Calculated properties

tetragonal SrLa5Cd2 intermetallic (P4/mmm, tetragonal) by r²SCAN -> volume 34.5 Å³ per atom
GeAs (P63/mmc) by r2SCAN+rVV10 -> volume 23.7 Å³ per atom
cubic CoGe by r²SCAN -> volume 12.0 Å³ per atom
rhombohedral lutetium aluminum oxide LuAlO3 (R3c, rhombohedral) by r²SCAN -> volume 10.0 Å³ per atom
rhombohedral barium tin phosphide BaSn2P2 (R-3m, rhombohedral) by r2SCAN+rVV10 -> volume 27.4 Å³ per atom
orthorhombic yttrium bismuth telluride YBiTe2 (Cmcm, orthorhombic) by vdW-DF-cx -> volume 29.7 Å³ per atom
monoclinic KCO3 (C2, monoclinic) by r²SCAN -> volume 15.6 Å³ per atom; vs expt.: KCO3 (P21/c): volume 15.44 Å³/atom (diffraction)
tetragonal lanthanum iron phosphide LaFe2P2 (I4/mmm, tetragonal) by r²SCAN -> volume 16.9 Å³ per atom
Cs2GeO3 (Cmce) by r2SCAN+rVV10 -> volume 21.1 Å³ per atom; vs expt.: Cs2GeO3 (P21/c): volume 22.51 Å³/atom (diffraction)
hexagonal barium tungsten phosphide BaW2P2 (P-6m2, hexagonal) by r²SCAN -> volume 25.1 Å³ per atom
monoclinic Na2(NO2)(NO3) (C2, monoclinic) by r²SCAN -> volume 12.4 Å³ per atom
triclinic MgCuGe3As5 (P1, triclinic) by r²SCAN -> volume 23.0 Å³ per atom
LuPaTc2 (Fm-3m) by PBEsol -> volume 18.7 Å³ per atom
trigonal LiGaGe6Te2 (P3m1, trigonal) by r²SCAN -> volume 25.3 Å³ per atom
cubic barium silver cobalt fluoride BaAgCoF6 (F-43m, cubic) by r2SCAN+U -> volume 13.7 Å³ per atom
triclinic K3Si3B2O10Cl (P1, triclinic) by r²SCAN -> volume 13.7 Å³ per atom